First-principles data

Sr2HfSnO6 (space group Fm-3m) by DFT-PBE => unit-cell parameter a 8.253 angstrom, density 6.717 g/cm3, ⟨dNN⟩ 2.230 angstrom
fcc Ti by GFN1-xTB (tight binding) => average volume per atom 18 Å³/atom [measured: Ti (P63/mmc): volume 17.66 Å³/atom (diffraction)]
GaInN₂ (space group #156), [1-100] axis strained by +1.5%, remaining dimensions unchanged by DFT-PBEsol (remark: doubtful: the gap is so narrow that the bands may be inverted) => hole effective mass mh* harmonically averaged over directions 0.117 m₀
NaSb (space group #194), initial structure: NiAs type by SevenNet-l3i5 (machine-learned potential) => average volume per atom 29 Å³/atom [measured: NaSb (P21/c): volume 29.80 Å³/atom (diffraction)]
NbSn₂ScO₆ (space group #123) by DFT-r2SCAN => enthalpy of formation -2.3 eV atom⁻¹
Ta3WSi4C8 (space group I-4m2) by PET-OMAD-S (machine-learned potential) => lowest zone-center optical phonon frequency (negative if imaginary) 78.40 cm^-1
PtRhMo₂ (space group #25), -0.8% equibiaxial strain in (100) by DFT-r2SCAN (remark: doubtful) => mean carrier speed at the Fermi energy 4.403 10⁵ m/s
cubic PbBaO₃ by AM05 (remark: doubtful: it includes the strain energy of another functional's geometry) => enthalpy of formation -1.7 eV atom⁻¹
NbNaO₂ (space group #156) by DFT-PBE => average volume per atom 12 Å³/atom [measured: NbNaO2 (P63/mmc): volume 11.01 Å³/atom (diffraction)]
tetragonal In₂S₃, -1% equibiaxial strain in (001) by DFT (LDA) => hole effective mass mh* harmonically averaged over directions 1.136 m₀, strain energy 0.958 meV atom⁻¹, mean in-plane stress (negative in compression) -0.646 GPa
BaCaSn2O6 (space group Imm2) by HSE06@PBE => calculated Eg (direct) 3.311 eV
Pd₄GeSi (space group #187), fixed Ni₄GeSi cell by DFT-PBEsol => N(E) within ~0.2 eV of EF 0.328 states/eV per atom
LuGe2TaO6 (space group Fm-3m) by DFT (LDA) => enthalpy of formation -2.3 eV atom⁻¹
Na₃As (space group #225) by DFT-r2SCAN (remark: without LO-TO splitting) => top zone-centre optical mode 186 cm^-1
WHfN₂ (space group #123) by DFT-PBEsol => unit-cell parameter a 3.112 angstrom, c lattice constant 4.409 angstrom, density 15.18 g/cm3, ⟨dNN⟩ 2.201 angstrom
CaLaAuSi3 (space group Amm2), -1.5% biaxial strain in the (001) plane by DFT (LDA) (remark: doubtful) => N(E) within ~0.4 eV of EF 0.444 states/eV per atom, strain energy 4.421 meV atom⁻¹